Calculated properties

| compound | symmetry | case | theory | remark | mean atomic volume [Å³ per atom] | measured |
|---|---|---|---|---|---|---|
| zinc-blende AlAs | - | -1% biaxial strain in the (001) plane | PET-OMat-S (machine-learned potential) | - | 23.3 | unstrained AlAs (F-43m): volume 22.67 Å³/atom (diffraction) |
| Cd1 Sb1 | Pmmm, #47 | - | DFT (PBE) | - | 27.4 | Cd1 Sb1 (Pbca): volume 28.46 Å³/atom (diffraction) |
| PdNiSi2 | Pmn21 | +0.5% uniaxial strain along [001] | DFT (PBEsol) | - | 13.3 | - |
| Ge1 Se2 | I-42d, #122 | - | DFT (PBEsol) | doubtful: it relaxed to a cell whose proportions differ from the given one's by over 8% | 27.5 | - |
| LaH2F | P6/mmm | -2% uniaxial strain along [11-20] | DFT (PBEsol) | - | 16.9 | - |
| Br3 Cd1 Rb1 | P63mc, #186 | - | DFT (PBEsol) | - | 32.7 | - |
| Au1 Pb4 Pd1 | I422, #97 | - | PET-MAD-S 1.6 (machine-learned potential) | - | 24.9 | - |
| Au1 Hg1 Na1 | P-6m2, #187 | - | DFT (PBE) | - | 23.1 | - |
| Co2 Ge3 Pt4 | Amm2, #38 | - | MACE-MPA-0 (machine-learned potential) | - | 14.4 | - |
| Al1 Ga1 In2 Se6 | R3, #146 | - | PBE+D3 | - | 23.8 | - |
| O6 Sn1 Sr2 Zr1 | I4/m, #87 | - | rigid-ion Morse (force field) | - | 13.7 | - |
| LaBiAl2O6 | R32 | -3% biaxial strain in the (0001) plane | DFT (PBE) | - | 10.7 | - |
| Ga3 In1 N4 | P3m1, #156 | - | PET-MAD-S 1.6 (machine-learned potential) | - | 12.4 | - |
| ScPb2SbO6 | P4/mmm | +2.4% biaxial strain in the (100) plane | DFT (PBE) | - | 14.2 | - |
| Ga1 In2 N3 | I-4m2, #119 | - | MACE-MPA-0 (machine-learned potential) | - | 14.5 | - |
| Pb1 Se1 Sn1 Te1 | P4/mmm, #123 | +3% uniaxial strain along [001] | r2SCAN meta-GGA | - | 32.1 | - |
| Co4GeSi3 | R3 | - | SevenNet-l3i5 (machine-learned potential) | - | 11.3 | - |
| 4H-SiC | - | -2.4% biaxial strain in the (0001) plane | DFT (PBEsol) | - | 9.9 | unstrained SiC (24-layer polytype, R3m): volume 10.37 Å³/atom (diffraction) |
| zinc-blende CdTe | - | -1.2% biaxial strain in the (001) plane | WC | - | 33.6 | unstrained CdTe (F-43m): volume 34.01 Å³/atom (diffraction) |
| Hf1 Nb1 Y2 | Pmm2, #25 | - | PET-MAD-S 1.6 (machine-learned potential) | - | 25.3 | - |
| Al1 As2 B1 | P-6m2, #187 | - | PET-MAD-S 1.6+D3(BJ) (machine-learned potential) | doubtful: it relaxed to a cell whose proportions differ from the given one's by over 8% | 23.0 | - |
| Li2 Mg1 Pb1 | P63/mmc, #194 | - | DFT (PBEsol) | - | 22.1 | Li2 Mg1 Pb1 (Fm-3m): volume 19.49 Å³/atom (diffraction) |
| GeSiO4 | P-421m | - | MACE-MPA-0 (machine-learned potential) | - | 8.9 | - |
| SC16 GaAs | - | -3% biaxial strain in the (111) plane | MACE-MPA-0+D3(BJ) (machine-learned potential) | - | 20.4 | unstrained GaAs (F-43m): volume 22.59 Å³/atom (diffraction) |
| Bi3 Sb1 Se6 | R3m, #160 | - | SevenNet-0+D3(BJ) (machine-learned potential) | - | 27.8 | - |
| MgCo3O4 | P2/m | - | rigid-ion Morse (force field) | doubtful | 9.5 | - |
| Zn2SSe | R3m | - | DFT (PBEsol) | - | 20.7 | - |
| rock-salt ZnO | - | - | PBE+D3(BJ) | - | 10.0 | ZnO (P63mc): volume 11.90 Å³/atom (293 K, diffraction) |
| In3Al | P-6m2 | - | PET-OMat-S (machine-learned potential) | - | 25.7 | - |
| palmierite-type Ba3Nb2O8 | R-3m | +4.5% uniaxial strain along [1-100] | DFT (PBE) | - | 18.3 | unstrained Ba3Nb2O8 (R-3m): volume 17.29 Å³/atom (diffraction) |
| TiWRu2 | P4/mmm | - | DFT (PBEsol) | - | 14.3 | - |
| Se | P3121, #152 | -2% biaxial strain in the (0001) plane | PBE+D3(BJ) | - | 23.7 | unstrained Se (P3121): volume 27.26 Å³/atom (diffraction) |